Calculated properties

SnSi3O8 [Pmmm] by rigid-ion Morse (force field) (remark: without LO-TO splitting) → ω_max(Γ) 1012 cm^-1
MoNb2Pt [P4/mmm] by PBEsol → volume per atom 16.4 Å³/atom
Sn4SSe2Te [P2/m] by PBEsol → volume per atom 26.8 Å³/atom
Ag2S2Sr [P-3m1] by evGW0@PBEsol → calculated E_g (direct) 1.692 eV
kesterite-type copper zinc germanium sulfide, (110) plane strained biaxially by -3% by r2SCAN (remark: without LO-TO splitting) → ω_max(Γ) 391 cm^-1
CdHg3S3Se [R3m] by SevenNet-0 (machine-learned potential) → elastic constant C44 10.18 GPa, Poisson's ratio from the Hill-averaged bulk and shear moduli 0.380, v_L (polycrystal) 3.080 km s⁻¹, transverse sound velocity v_t of the polycrystalline aggregate 1.356 km s⁻¹, Debye temperature from elastic constants 150.4 K
gamma′-Co3Ta, (001) plane strained biaxially by -0.75% by EAM (force field) → volume per atom 12.3 Å³/atom [experiment: unstrained Co3Ta (Pm-3m): volume = 12.36 Å³/atom (diffraction)]
hydrogen chloride phase III, external pressure of 1 GPa by PET-OMAD-S+D3(BJ) (machine-learned potential) → volume per atom 15.3 Å³/atom [experiment: HCl (Cmc21) at ambient pressure: volume = 19.77 Å³/atom (diffraction)]
Ba2F2S [P-3m1] by HSE06 → calculated E_g (direct) 4.579 eV
C3Hf2Ti [I4/mmm] by PBEsol → E_f -0.93 eV per atom
IPSr2 [P-3m1], lattice fixed to that of Ba2PI by HSE03 → calculated E_g (direct) 2.145 eV
GaIO6Pb [P312] by evGW0@r2SCAN → calculated E_g (direct) 4.707 eV